GGA-PBEsol predicts that CuCoRhF₆ (P312, No. 149) (spins parallel) has a maximum site-projected spin moment of 2.621 μ_B.
r²SCAN predicts that CoPd₅ (Cmmm, No. 65) (spins parallel) has a maximum site-projected spin moment of 2.354 μ_B.
r²SCAN gives wolframite-type nickel(II) molybdate (+0.8% uniaxial strain along [010]) a maximum site-projected spin moment of 1.640 μ_B, a strain energy of 0.319 meV/atom and a σ (uniaxial, tension positive) of 1.387 GPa. Experiment gives unstrained NiMoO4 (C2/m) an ordered moment of 1.62 μB (for Ni, 1.5 K, neutron powder diffraction).
rVV10 gives C₄H₈CuN₂O₄ (P2₁/c, No. 14) (at 4 GPa) a maximum site-projected spin moment of 0.605 μ_B.
TPSSh predicts that CaMnCl₆ (R-3, No. 148) has a maximum site-projected spin moment of 3.036 μ_B.
DFT-LDA predicts that Sc₄CoCu₃ (P4/mmm, No. 123) (remark: doubtful) has a maximum site-projected spin moment of 0.000 μ_B.
HSE gives BaCrMoO₆ (Cm, No. 8) (on the lattice of CaCrMoO6) a maximum site-projected spin moment of 1.838 μ_B.
ωB97X predicts that BaPbMnO4 (I4mm) has a maximum site-projected spin moment of 2.859 μ_B.
revTPSS gives Na₂OsCl₆ (R-3, No. 148) a maximum site-projected spin moment of 1.460 μ_B.
HSE predicts that V3GeO8 (Immm) has a maximum site-projected spin moment of 1.043 μ_B.
PBEsol+SOC predicts that MoInO₄ (Cmmm, No. 65) has a maximum site-projected spin moment of 0.872 μ_B and a highest atom-resolved orbital moment m_L in absolute value of 0.039 μ_B.
DFT-LDA gives Rb₂MoOCl₅ (I4mm, No. 107) a maximum site-projected spin moment of 0.766 μ_B.
HSE gives Ba₆Ni₅O₁₅ (R32, No. 155) a maximum site-projected spin moment of 1.699 μ_B.
mTASK predicts that Ce₂CN₂O₂ (P-3m1, No. 164) has a maximum site-projected spin moment of 0.964 μ_B.
HSE gives DyGaH₄F₂ (I4/mmm, No. 139) a maximum site-projected spin moment of 4.921 μ_B.
HISS gives Ba2MnS3 (Pnma) (on the lattice of Ba2ZnS3) a maximum site-projected spin moment of 4.272 μ_B. In the lab, unstrained Ba2MnS3 (orthorhombic Pnma) shows an ordered moment of 3.38 μB (single crystal, for Mn, 4 K, single-crystal neutron diffraction).